DFT results

Crystal; Symmetry; System; Theory; Remark; Result; measured
Rb2ScInBr6; R-3; -; DFT (PBEsol); -; "C11 27.50 GPa; C12 17.17 GPa; C13 10.97 GPa; C33 15.06 GPa; C44 2.63 GPa; highest phonon frequency at q = 0 for the cell used in the calculation 221.8 cm-1"; -
Sn2Ge3C; No. 156; (10-10) biaxial strain, ε∥ = +2.4%, ε⊥ = 0; MACE-MPA-0 (machine-learned potential); -; frequency of the lowest Γ-point optical mode (negative values denote imaginary frequencies) 44.62 cm-1; -
Ti2TaSn; No. 40; -; HSE06 hybrid DFT; -; N(E) within ~0.2 eV of EF 1.035 states/eV per atom; -
CdHgZn2S4; No. 111; -; SG4; -; electron band mass 0.11 mₑ; -
LaAg4Al2; No. 139; -; r2SCAN meta-GGA; -; mean atomic volume 19.3 A^3/atom; -
WVTe4; No. 187; -; HSE06 hybrid DFT; -; theoretical band gap Eg 0.40 eV; -
Pb3HgS2Se2; R3m; -; DFT (PBEsol); -; mean atomic volume 25.5 A^3/atom; -
RhPd5; No. 123; -3% (100) biaxial strain; r2SCAN+D3(BJ)-ATM; -; mean atomic volume 14.3 A^3/atom; -
ordered ScP0.5Sb0.5; No. 123; -; HSE06 hybrid DFT; -; frequency of the lowest Γ-point optical mode (negative values denote imaginary frequencies) 90.52 cm-1; -
Cs2RbI3; No. 164; -; HSE06+BSE; -; "Eb (lowest direct exciton) 0.754 eV; energy of the lowest optically active exciton 4.061 eV; RI at 589 nm (incl. excitons) 1.890"; -
Zn4SSe2Te; No. 115; -; DFT (PBEsol); doubtful; "average electronic part of the relative permittivity 7.634; direction-averaged n(0) 2.763"; -
In2Sb2TeS3Se2; No. 6; -; rVV10; -; formation enthalpy -0.27 eV/atom; -
Ge; P43212; +3.38% shear strain between [110] and [001]; DFT (PBEsol); doubtful; static k value 38.6; unstrained Ge (Fd-3m): static permittivity = 16 (roughly, at room temperature)
ordered Na1.75Li0.25O; No. 215; -; DFT (PBEsol); -; "average electronic part of the relative permittivity 3.191; direction-averaged n(0) 1.786; extraordinary minus ordinary refractive index 0.000"; -
AgGaC4P2N2; No. 35; -; DFT (PBEsol); -; "average electronic part of the relative permittivity 2.869; direction-averaged n(0) 1.694"; -
NiAg7; No. 225; -; DFT (PBEsol); -; formation enthalpy 0.10 eV/atom; -
ordered Hf1.5Zr0.5Rh; No. 123; -; DFT (PBEsol); -; ρ(300 K) 35.4 μΩ-cm; -
ordered Ge0.25Si0.75; No. 12; in the SnSi3 lattice; r2SCAN-L; -; theoretical Eg (direct) 0.850 eV; -
gallium niobate; No. 82; -; optPBE-vdW; -; formation enthalpy -2.43 eV/atom; -
Cr3Co; No. 47; -; MEAM (force field); -; incompressibility 191 GPa; -
TiAs2O6ClF; No. 143; -; r2SCAN+D3(BJ); doubtful: the cell and its end members may not have kept one structure; ΔE_mix vs. P-3 TiAs2O6F2 and P-3 TiAs2O6Cl2 3.431 meV atom⁻¹; -
CuAu-ordered copper indium sulfide; -; -; vdW-DF2; -; formation enthalpy -0.62 eV/atom; CuInS2 (I-42d): formation enthalpy = -222 kJ/mol (give or take 0.034, from 902 to 1,110 K, by Knudsen-cell mass spectrometry)
PbCd4Se5; No. 44; sheared by +5.4% between the [100] and [010] axes; r2SCAN meta-GGA; -; theoretical Eg (direct) 1.804 eV; -
Zr4V2CN5; No. 156; -; PET-OMAD-S (machine-learned potential); -; "C44 93.12 GPa; Voigt-Reuss-Hill Poisson ratio ν_VRH 0.280; polycrystalline longitudinal elastic wave velocity vl 7.597 km/s; S-wave velocity of the polycrystalline material 4.200 km/s; Debye temperature from elastic wave velocities 631.5 K"; -